Simulation summary

We ran DFT (r2SCAN) on hexagonal Al3AuSc2 in P6_3/mmc and found that its volume is 17.8 Å³/atom. We ran DFT (PBEsol) on In5Sn6 in C2/m and found that its shortest distance between two atoms is 3.049 Å. When cubic VAg3Se4 in P-43m is calculated with DFT (r2SCAN), the calculated widest gap near the Fermi level is 0.747 eV and the calculated gap between filled and empty levels is 0.747 eV. When tetragonal AcLi2BS4 in I-42m is calculated with hybrid DFT (HSE06), the calculated smallest direct gap is 2.808 eV and the hole mass (harmonic mean over directions) is 0.739 m_e. When the monoclinic Cd3MgSSe3(010) surface in Cm (slab thickness = 8.5 Å) is calculated with HSEsol, the ionization energy is 6.59 eV. We ran DFT (PBEsol) on a neutral aluminum antisite on the scandium site (Al_Sc) in tetragonal AlGa2Sc2 in P4/mbm (30-atom host supercell) and found that its density of states within about 0.4 eV of the Fermi level is 0.486 states/eV per atom. When the cubic AlTlFr2F6(110) surface in Fm-3m (slab thickness = 12.9 Å) is calculated with DFT (r2SCAN), the calculated band gap is 5.32 eV. When a sheet of VPtS4 in C2/m (2 layers) is calculated with v2-sregTM, the density of states within about 0.2 eV of the Fermi level is 0.233 states/eV per atom, the spin polarisation near the Fermi level is 67.08 % and the largest spin moment on one atom is 1.071 μB. We ran HSEsol on hexagonal Ni3Co4 in P6_3/m and found that its calculated band gap is 0.00 eV. When the (110) surface of WAlO4 in C2/m (14.5 Å film) is calculated with MACE-MPA-0 (machine-learned potential) (remark: doubtful), the surface energy is 1.09 J/m2. When the tetragonal Hf2La2O5Se2(101) surface in I4/mmm (slab thickness = 8.0 Å) is calculated with DFT (PBEsol), the calculated smallest direct gap is 1.841 eV. When the rhombohedral zinc oxide(11-20) surface in R3m (slab thickness = 8.1 Å) is calculated with DFT (r2SCAN), the electron affinity is 4.41 eV. Experimentally, ZnO (P63mc) has an electron affinity of 4.38 eV ((11-20) face).